compound; symmetry; case; functional; remark; result; measured
HfMgNi2; Immm; -; PET-OMat-S (machine-learned potential); -; volume 14.9 Å3/atom; -
KIrF6; R-3m; -; WC; -; volume 15.7 Å3/atom; -
Au2PRbTe4; I222; -; HISS+SOC; -; "calculated lowest direct bandgap 1.442 eV; directionally averaged hole effective mass (harmonic mean) 0.599 m_e"; -
AlPt2SbZr2; I-42d; -; DFT-PBEsol; -; E_f -1.04 eV per atom; -
Ge4Pb3Si; Amm2; same cell size and shape as Sn3SiGe4; DFT-PBEsol; -; electronic DOS in a window of about ±0.2 eV centered on the Fermi energy 0.155 states/eV per atom; -
BCa2Co2Si; Immm; ε_biax = -1% in the (100) plane; DFT (r2SCAN); without LO-TO splitting; highest Γ-point phonon frequency 838 1/cm; -
CaMg2Au2; I4/mmm; -; MS0; -; electronic DOS in a window of about ±0.2 eV centered on the Fermi energy 0.406 states/eV per atom; -
F6Li8S; R-3; -; hybrid DFT (HSE06); -; volume 10.6 Å3/atom; -
La2ScZn; P4mm; -; PET-OMat-S (machine-learned potential); -; bulk modulus 30 GPa; -
PtTeI2; P21/m; -; SCAN+rVV10; -; electron band mass 0.43 m_e; -
Cl6Cu2Ge; R-3; -; HSE06+D3; -; wavenumber of the lowest-lying optical phonon at the Brillouin zone centre (negative if imaginary) 47.12 1/cm; -
Cd3Hg3S5Se; P3m1; -; PBE0; -; calculated band gap 1.30 eV; -
Cu2O2PbSe2Sr; P3m1; same cell size and shape as SrPbCu2O2S2; optPBE-vdW; -; electronic DOS in a window of about ±0.2 eV centered on the Fermi energy 0.801 states/eV per atom; -
AuSSrTe2Y; Cmcm; -; DFT (r2SCAN); -; volume 27.7 Å3/atom; -
AsCl5Cs2; I4mm; -; hybrid DFT (HSE06); -; calculated lowest direct bandgap 4.342 eV; -
BaSrZn4; Immm; -; DFT (r2SCAN); -; volume 26.6 Å3/atom; -
PbCd2S3; Imm2; -; DFT (r2SCAN); -; volume 28.4 Å3/atom; -
As2F2O6Zr; P-3m1; -; HSE06+D3; -; wavenumber of the lowest-lying optical phonon at the Brillouin zone centre (negative if imaginary) -28.63 1/cm; -
lanthanum oxybromide (LaOBr); P4/nmm; -; DFT (r2SCAN); -; "a 4.138 Å; c lattice constant 7.641 Å; D_calc 5.960 g/cm³; avg. NN distance rNN 2.695 Å"; a = 4.159 Å (PbFCl type), density 6.11 g/cm³ (PbFCl type, X-ray density from lattice constants, X-ray diffraction)
Cd3MgS7Zn3; R3m; -; PBEsol+D3(BJ); -; calculated band gap 1.52 eV; -
CaCoGe2Mn; I-4m2; +1.5% biaxial strain parallel to (001), zero out-of-plane strain; PBEsol+DMFT; -; "largest long-lived d-shell local moment in the paramagnetic state 2.336 μB; largest unscreened (instantaneous) d-shell local moment 2.845 μB"; -
Ag2CuIn; Pmmm; -; DFT (r2SCAN); -; volume 16.9 Å3/atom; -
ordered Mg0.2Zn0.8S0.6Te0.4; Cm; -; DFT-PBEsol; -; E_f -0.73 eV per atom; -
C2CoN2S2; C2/m; at 2 gigapascals; PBE0; doubtful: the run may have ended in a false, metastable or unconverged electronic or spin state; calculated band gap 2.24 eV; C2CoN2S2 (C2/m) at ambient pressure: band gap 3.2 eV (powder, diffuse reflectance)
C2TaZr2; C2/c; -; MACE-MPA-0 (machine-learned potential); -; volume 14.7 Å3/atom; -
C2Nb2Zr; R-3m; same cell size and shape as TaNb2C2; hybrid DFT (HSE06); -; calculated band gap 0.00 eV; -
ordered Cd0.2Zn0.8Te0.8S0.2; I-4; -; DFT (r2SCAN); -; volume 27.6 Å3/atom; -
KNa2OPS3; Cm; -; r2SCAN+D3(BJ)-ATM; doubtful: it includes the strain energy of another functional's geometry; E_f -1.48 eV per atom; -
LaPtAuIn; R3m; -; SevenNet-l3i5 (machine-learned potential); -; "Voigt–Reuss–Hill shear modulus 21.14 GPa; E_VRH 57.80 GPa; C11 118.8 GPa; C12 82.58 GPa; C13 50.15 GPa; C33 80.38 GPa"; -
B1 scandium mononitride; -; ε_[111] = +3%, uniaxial; DFT (r2SCAN); -; "E_strained − E_unstrained 13.40 meV per atom; applied uniaxial stress (σ > 0 for tension) 12.64 GPa"; -
InO3Si; P-31m; -; DFT (LDA); -; "orientationally averaged electronic relative permittivity εr,∞ 3.796; orientationally averaged refractive index in the long-wavelength limit 1.948; double refraction (ne − no) 0.054"; -
AuIn2Ir; Pmmm; -; SOGGA; -; volume 17.7 Å3/atom; -